Compound, Symmetry, System, Functional, Remark, Result, observed
CdO6Sn5, "Cm, monoclinic", -, DFT-PBE, -, mean electron mass 0.57 electron masses, -
cubic O3SrZr, "Pm-3m, cubic", at 6 GPa, DFT-PBEsol, -, lattice constant a 4.087 Å; density 5.517 g/cm³; mean distance to the nearest neighbour 2.213 Å; mean distance from the Sr site to its 12 nearest neighbours 2.890 Å, "O3SrZr (cubic perovskite, Pm-3m) at ambient pressure: a = 4.154 Å, density 5.48 g/cm³ (pycnometry)"
GePb, "F-43m, cubic", on the lattice of PbSn, MS2, -, density of states within about 0.2 eV of the Fermi level 0.260 states/eV per atom; mean Fermi velocity 7.519 10⁵ m/s; shear modulus (Hill average) 15.34 GPa; Young's modulus (Hill average) 35.31 GPa; elastic constant C11 33.05 GPa; elastic constant C12 8.76 GPa, -
Ge5Si7, "Cm, monoclinic", -, RPBE, doubtful: it includes the strain energy of another functional's geometry, energy of formation 0.03 eV per atom, -
Heusler Co2SnTi, "Fm-3m, cubic", +1% uniaxial strain along [110], DFT-PBEsol, -, volume 13.6 Å³ per atom, unstrained Co2SnTi (Fm-3m): volume 13.96 Å³/atom (diffraction)
Mg3O2Se, "P-3m1, trigonal", on the lattice of Mg3O2S, WC, -, density of states within about 0.2 eV of the Fermi level 0.065 states/eV per atom, -
C2SiTa, "P3m1, trigonal", -1.2% biaxial strain in the (0001) plane, DFT-PBEsol, -, volume 11.9 Å³ per atom, -
Mg2SeTe3Zn2, "Fmm2, orthorhombic", -, HSE06@PBE, -, computed smallest direct gap 2.295 eV, -